{"formula": "Ba₄LaSe₅", "sg": "No. 139", "xc": "r2SCAN+rVV10", "V/N [Å³ per atom]": 34.1}
{"formula": "Mg₁₄InGa", "sg": "No. 123", "xc": "r²SCAN", "V/N [Å³ per atom]": 21.9}
{"formula": "Ac₃Ga₂RhO₉", "sg": "No. 164", "xc": "r²SCAN", "V/N [Å³ per atom]": 12.4}
{"formula": "CaTmCuSe₃", "sg": "No. 63", "xc": "r²SCAN", "V/N [Å³ per atom]": 22.7}
{"formula": "CaPt₈P₂", "sg": "No. 12", "xc": "r²SCAN", "V/N [Å³ per atom]": 16.1}
{"formula": "RbBaYCl₆", "sg": "No. 163", "xc": "r2SCAN+rVV10", "V/N [Å³ per atom]": 34.7}
{"formula": "Pu₃Al", "sg": "No. 221", "xc": "r²SCAN", "V/N [Å³ per atom]": 25.1}
{"formula": "HfNbAg₂Ge₄", "sg": "No. 99", "xc": "r²SCAN", "V/N [Å³ per atom]": 17.3}
{"formula": "CrOF", "sg": "Cmcm", "xc": "r2SCAN+U+rVV10", "V/N [Å³ per atom]": 12.6}
{"formula": "ZrTl", "sg": "No. 123", "xc": "r²SCAN", "V/N [Å³ per atom]": 22.5}
{"formula": "AcBeNpN₃", "sg": "No. 11", "xc": "r²SCAN", "V/N [Å³ per atom]": 15.2}
{"formula": "YNbIr₂Sb₂", "sg": "No. 31", "xc": "r²SCAN", "V/N [Å³ per atom]": 21.5}
{"formula": "BaMg₂Au₃", "sg": "No. 63", "xc": "r²SCAN", "V/N [Å³ per atom]": 24.0}
{"formula": "Ag2Ga10Sn", "sg": "Fmmm", "xc": "r²SCAN", "V/N [Å³ per atom]": 19.2}
{"formula": "Sr₂Pt₂Au", "sg": "No. 71", "xc": "r²SCAN", "V/N [Å³ per atom]": 23.8}
{"formula": "Mg₂Pd₃Al", "sg": "No. 65", "xc": "r²SCAN", "V/N [Å³ per atom]": 15.2}
{"formula": "SrYbZn₂O₂S₂", "sg": "No. 156", "xc": "r²SCAN", "V/N [Å³ per atom]": 18.1}
{"formula": "Nb2V4Ga3C3", "sg": "C2/c", "xc": "r²SCAN", "V/N [Å³ per atom]": 12.6}
{"formula": "Ca2MgZnBi4", "sg": "I-4m2", "xc": "r2SCAN+rVV10", "V/N [Å³ per atom]": 28.2}
{"formula": "BaMg2Si2", "sg": "P21/m", "xc": "r²SCAN", "V/N [Å³ per atom]": 24.2, "experiment": "BaMg2Si2 (I4/mmm): volume 23.98 Å³/atom (diffraction)"}
{"formula": "La₃GaGe", "sg": "No. 59", "xc": "r²SCAN", "V/N [Å³ per atom]": 29.3}
{"formula": "Na₄LaNp₃Se₈", "sg": "No. 166", "xc": "r2SCAN+rVV10", "V/N [Å³ per atom]": 27.0}
{"formula": "Cu₃Zn₂Al", "sg": "No. 65", "xc": "r²SCAN", "V/N [Å³ per atom]": 12.6}
{"formula": "NbNiZn", "sg": "P63/mmc", "xc": "r²SCAN", "V/N [Å³ per atom]": 13.7}